{"compound": "ordered Sn0.25Ge0.125Si0.625", "space_group": "P3m1, trigonal", "system": "-1.6% (0001) biaxial strain", "method": "hybrid DFT (HSE06)", "remark": "doubtful", "calculated minimum direct band gap [eV]": 0.386}
{"compound": "SnHf2Pb3O9", "space_group": "P3m1, trigonal", "method": "DFT (r2SCAN)", "calculated minimum direct band gap [eV]": 3.545}
{"compound": "SnIrTe", "space_group": "P2_1/c, monoclinic", "method": "DFT (r2SCAN)", "calculated minimum direct band gap [eV]": 0.615}
{"compound": "MoWSnS6", "space_group": "Cm, monoclinic", "system": "+2% uniaxial strain parallel to [010]", "method": "HSE06+D3(BJ)", "calculated minimum direct band gap [eV]": 1.018}
{"compound": "Cs2Sr2BiAs", "space_group": "P4mm", "method": "sX-LDA", "calculated minimum direct band gap [eV]": 1.031}
{"compound": "Ti2Pt2SnSi", "space_group": "P-4m2", "system": "on the lattice of Ti2Pt2GeSi", "method": "WC", "calculated minimum direct band gap [eV]": 0.887}
{"compound": "Tl2H2I3Br", "space_group": "Fmm2", "method": "hybrid DFT (HSE06)", "calculated minimum direct band gap [eV]": 2.624}
{"compound": "monoclinic hafnia", "space_group": "P2_1/c, monoclinic", "system": "external pressure of 4 GPa", "method": "hybrid DFT (HSE06)", "calculated minimum direct band gap [eV]": 5.811, "observed": "HfO2 (monoclinic, P21/c) at ambient pressure: smallest direct gap = 5.61 eV (powder, 300 K, diffuse reflectance)"}
{"compound": "B3 aluminum arsenide", "system": "+3.6% shear, axes [001] and [110]", "method": "hybrid DFT (HSE06)", "calculated minimum direct band gap [eV]": 2.688, "observed": "unstrained AlAs (zincblende, F-43m): smallest direct gap = 3.14 eV (300 K, transmission)"}
{"compound": "Cu2O", "space_group": "Pn-3m", "system": "-1.5% biaxial strain in the (111) plane", "method": "hybrid DFT (HSE06)", "calculated minimum direct band gap [eV]": 1.993, "observed": "unstrained Cu2O (Pn-3m): band gap = 2.17 eV"}
{"compound": "Rb2AuH5", "space_group": "I4mm", "method": "HISS+SOC", "calculated minimum direct band gap [eV]": 2.913}
{"compound": "Ge2S3", "space_group": "R-3", "system": "-1% uniaxial strain along [0001]", "method": "hybrid DFT (HSE06)", "calculated minimum direct band gap [eV]": 1.006}
{"compound": "TiLiNO", "space_group": "Pmmn, orthorhombic", "method": "QSGW", "calculated minimum direct band gap [eV]": 2.758}
{"compound": "InZn2AgSe4", "space_group": "I-42m, tetragonal", "system": "same cell size and shape as AgZn2InS4", "method": "DFT (r2SCAN)", "calculated minimum direct band gap [eV]": 1.358}
{"compound": "RbPN2", "space_group": "Fd-3m", "method": "SCAN", "calculated minimum direct band gap [eV]": 3.597}
{"compound": "In2AlAsSb2", "space_group": "P3m1", "system": "-1% biaxial strain in the (0001) plane", "method": "LC-ωPBE", "calculated minimum direct band gap [eV]": 4.647, "strain-induced change in total energy [meV per atom]": 2.534, "avg. in-plane stress (+ = tension) [GPa]": -1.410}
{"compound": "BaPb3O4", "space_group": "I4mm", "system": "on the lattice of SrPb3O4", "method": "hybrid DFT (HSE06)", "calculated minimum direct band gap [eV]": 3.402}
{"compound": "BaAl2O4", "space_group": "P6322", "system": "+3% uniaxial strain along [0001], other dimensions held", "method": "B1WC", "calculated minimum direct band gap [eV]": 5.535, "observed": "unstrained BaAl2O4 (P63): band gap = 5.8 eV (approximate)"}
{"compound": "CdPb4STe4", "space_group": "R-3m, rhombohedral", "method": "hybrid DFT (HSE06)", "calculated minimum direct band gap [eV]": 1.009}
{"compound": "LiNaSe", "space_group": "P4/nmm, tetragonal", "method": "hybrid DFT (HSE06)", "calculated minimum direct band gap [eV]": 3.463}
{"compound": "scheelite lutetium orthovanadate", "method": "DFT-LDA", "calculated minimum direct band gap [eV]": 2.487, "observed": "LuVO4 (I41/amd): band gap = 3.79 eV (normal-incidence reflectance maximum)"}
{"compound": "Al3GaAs3Sb", "space_group": "P3m1, trigonal", "method": "rMGGAC", "remark": "doubtful: the run may have ended in a false, metastable or unconverged electronic or spin state", "calculated minimum direct band gap [eV]": 1.507}
{"compound": "Al2Te5", "space_group": "Cc, monoclinic", "system": "same cell size and shape as In2Te5", "method": "HSE06+D3(BJ)", "calculated minimum direct band gap [eV]": 1.488}
{"compound": "Cd4MgSeTe4", "space_group": "R3m", "method": "AM05", "calculated minimum direct band gap [eV]": 0.664}
{"compound": "ZnBeS2", "space_group": "P3m1, trigonal", "system": "-1% uniaxial strain parallel to [1-100]", "method": "WC", "calculated minimum direct band gap [eV]": 3.079}
{"compound": "Ti2Sn3S7Se3", "space_group": "P3m1", "system": "+0.75% uniaxial strain along [11-20]", "method": "revPBE0", "remark": "doubtful: the cells may differ in a second way, such as a distortion that only some of them made, so their differences needn't come from the stated change", "calculated minimum direct band gap [eV]": 1.665}
{"compound": "RhNaSe2", "space_group": "R-3m, rhombohedral", "system": "same cell size and shape as NaRhS2", "method": "TM", "calculated minimum direct band gap [eV]": 0.976}
{"compound": "RbLiSnCl6", "space_group": "P312", "method": "hybrid DFT (HSE06)", "calculated minimum direct band gap [eV]": 4.515}
{"compound": "Al4P2AsSb", "space_group": "Amm2", "system": "+0.75% biaxial strain in the (001) plane", "method": "hybrid DFT (HSE06)", "calculated minimum direct band gap [eV]": 1.321}
{"compound": "CaAuO2", "space_group": "C2/m", "method": "DSH", "calculated minimum direct band gap [eV]": 2.727}
{"compound": "MgCdZn2S4", "space_group": "I-42m", "system": "+1.5% uniaxial strain along [110], other dimensions held", "method": "hybrid DFT (HSE06)", "calculated minimum direct band gap [eV]": 3.131}
{"compound": "SnGe7Si4", "space_group": "P1, triclinic", "system": "under biaxial strain of +1.6% in the (001) plane, other dimensions fixed", "method": "hybrid DFT (HSE06)", "calculated minimum direct band gap [eV]": 0.632}